Crystal & Symmetry & System & Functional & Remark & Result & expt. \\
\hline
MoS2 (molybdenum disulphide) & - & sheet, +1% equibiaxial in-plane strain & PBE & - & strain energy 2.795 meV atom⁻¹; mean normal membrane stress (tension positive) 1.587 N/m & - \\
NbWS4 & P-6m2 & +2.25% shear strain between [1-100] and [11-20] & PBE+D3(BJ) & - & mean nearest-neighbor separation 2.427 Å; minimum first-shell coordination distance d_min of W 2.412 Å; maximum distance from W to its first-shell neighbors 2.430 Å & - \\
In3PAs2 & #119 & - & LDA & - & formation enthalpy -0.21 eV atom⁻¹ & - \\
ordered Hf0.5Zr0.25Ti0.25O2 & #121 & - & PBEsol & - & volume per atom 10.8 Å^3/atom & - \\
macedonite (PTO) & - & +1.6% (001) biaxial strain & GW (G₀W₀@PBE) & - & computed band-gap energy 3.15 eV & - \\
ordered In0.5Ga0.5P0.5As0.5 & #160 & uniaxial strain ∥ [0001]: +1.5% & PET-OMat-S (machine-learned potential) & - & volume per atom 25.4 Å^3/atom & - \\
LiNbO3-type manganese metastannate & - & - & rigid-ion Morse (force field) & not the ground state & volume per atom 11.8 Å^3/atom & MnSnO3 (R-3): volume 12.02 Å³/atom (diffraction) \\
ordered Sn0.5Si0.5O2 & #109 & - & rigid-ion Morse (force field) & - & volume per atom 10.2 Å^3/atom & - \\
TaSnSe4 & #10 & uniaxial strain ∥ [001]: +4.5% & PBE+D3(BJ) & - & cell parameter a 5.796 Å; b 3.602 Å; c 7.078 Å; density ρ 6.921 g cm⁻³; mean nearest-neighbor separation 2.631 Å; minimum first-shell coordination distance d_min of Se 2.601 Å & - \\
GdCu10P4 & #12 & - & PBE+U & - & volume per atom 14.0 Å^3/atom & - \\
TaRuCo2 & #123 & - & PET-OMat-S (machine-learned potential) & without LO-TO splitting & highest phonon wavenumber at q = 0 (without LO–TO splitting) 233 cm⁻¹ & - \\
B12PbSn & #123 & under 12 GPa & HSE06@PBE & - & computed band-gap energy 1.46 eV & - \\
ordered Sn0.25Si0.25Ge0.5 & #160 & +2% (0001) biaxial strain & PBE & - & cell parameter a 4.256 Å; c 20.37 Å; density ρ 4.553 g cm⁻³; mean nearest-neighbor separation 2.509 Å; minimum first-shell coordination distance d_min of Ge 2.418 Å; maximum distance from Ge to its first-shell neighbors 2.692 Å & - \\
B2NAs & #35 & - & PBE+D3(BJ) & - & volume per atom 13.6 Å^3/atom & - \\
CoNi7Si4 & #164 & under 5 GPa & PBE & - & volume per atom 10.7 Å^3/atom & - \\
Ni3Sn & #59 & - & LDA & doubtful: it includes the strain energy of another functional's geometry & formation enthalpy -0.21 eV atom⁻¹ & Ni3Sn (P63/mmc): formation enthalpy -97.3 kJ/mol (298 K) \\
ordered Mg0.5Zn0.5O & #166 & - & revPBE+D3(BJ) & - & electron effective mass 0.29 mₑ & - \\
defect chalcopyrite cadmium gallium selenide & #82 & (110) biaxial strain, ε∥ = +2%, ε⊥ = 0 & r²SCAN & - & electron effective mass 0.16 mₑ & unstrained CdGa2Se4 (I-4): electron mass 0.14 m_e (single crystal, 13 K, analysis of measured exciton spectra) \\
W3Hf2Si10 & #12 & - & PET-OMat-S (machine-learned potential) & - & formation enthalpy -0.29 eV atom⁻¹ & - \\
CsCl-type CsAu & Pm-3m & at 4 GPa & PBE & - & directionally averaged hole effective mass (harmonic mean) 0.103 mₑ & - \\
wurtzite indium(III) antimonide & - & - & PET-OMat-S (machine-learned potential) & - & c44 16.31 GPa; Poisson's ratio νH in the Hill approximation 0.293; empirically estimated Vickers hardness 2.906 GPa; polycrystalline longitudinal sound velocity 3.494 km/s; isotropic aggregate VS 1.892 km/s; elastic Debye temperature θD 189.4 K & InSb (F-43m): Poisson's ratio 0.298 (isotropic average of measured elastic constants), longitudinal speed of sound 3.59 km/s (293 K), transverse speed of sound 1.91 km/s (293 K), Debye temperature 202 K; InSb (sphalerite, F-43m): Vickers hardness 2.2 GPa (50 g load) \\
GeBi2S2Te2 & #119 & under 6 GPa & PBEsol & - & volume per atom 24.6 Å^3/atom & - \\
Fe3In2 & #166 & - & vdW-DF-C09 & doubtful: it includes the strain energy of another functional's geometry & formation enthalpy 0.17 eV atom⁻¹ & - \\
ordered Ge0.75Si0.25O2 & #12 & - & optB88-vdW & - & directionally averaged hole effective mass (harmonic mean) 1.333 mₑ & - \\